Calculated properties

When the Mn-Os-Al compound MnOsAl (space group P4/nmm, #129) (uniaxial [100] strain of -1%) is calculated with HSE06, the calculated energy gap is 0.00 eV.

We ran N12 on the Y-Zn-Ga compound YZn2Ga2 (space group I4/mmm, #139) and found that its mean atomic volume is 17.6 A^3/atom.

When InAlPAs (space group Pmm2) (+1.5% uniaxial strain along [001], other dimensions held) is calculated with LDA, the E_strained − E_unstrained is 1.594 meV atom⁻¹ and the applied uniaxial stress (σ > 0 for tension) is 1.509 GPa.

We ran rVV10 on Nb2Se (niobium selenide) (space group P4/nmm, #129) and found that its D(E) averaged from about 0.4 eV below to about 0.4 eV above EF is 0.629 states/eV per atom and its highest zone-center phonon frequency of the computed cell is 251.7 1/cm.

When Ca2GeS3 (space group P-3m1, #164) is calculated with r²SCAN, the softest optical mode frequency at q = 0 (negative if unstable) is -53.28 1/cm.

We ran OFR2 on ZrPtSe3Te (space group P3m1) (remark: doubtful: it includes the strain energy of another functional's geometry) and found that its heat of formation is -0.93 eV per atom.

When Y2AsN (space group P4/mmm, #123) (at 5 GPa) is calculated with LDA, the mean atomic volume is 18.0 A^3/atom.

When CaMgCu (space group P4/nmm) is calculated with PBEsol, the single-crystal elastic constant C33 is 62.42 GPa, the single-crystal elastic constant C44 is 21.51 GPa, the directionally averaged bare plasma frequency is 5.554 eV, the intraband plasma energy for polarisation parallel to the basal plane is 6.033 eV, the Drude ħω_p (c-axis component) is 4.442 eV and the directionally averaged resistivity–mean free path product is 11.27 10⁻¹⁶ Ω m².

When Cu3AgCl4 (copper silver chloride) (space group I-42m, #121) is calculated with PBEsol+D3, the mean atomic volume is 19.4 A^3/atom.

When Cd3Zn2Te5 (space group R3m) (+3% uniaxial strain along [11-20]) is calculated with Stillinger-Weber (force field), the E_strained − E_unstrained is 5.185 meV atom⁻¹ and the applied uniaxial stress (σ > 0 for tension) is 1.747 GPa.

When BeCdSeTe (space group Pmm2, #25) (+1.5% [001] uniaxial strain, lateral dimensions fixed) is calculated with PBEsol (remark: doubtful), the mean clamped-ion dielectric constant is 7.981 and the static refractive index n(0) averaged over directions is 2.825.

As measured, unstrained VNi3 (I4/mmm) has a volume of 11.31 Å³/atom (diffraction). When D022 VNi3 (space group I4/mmm) (+1.6% uniaxial strain along [001]) is calculated with CHGNet 0.3.0 (machine-learned potential), the mean atomic volume is 11.2 A^3/atom.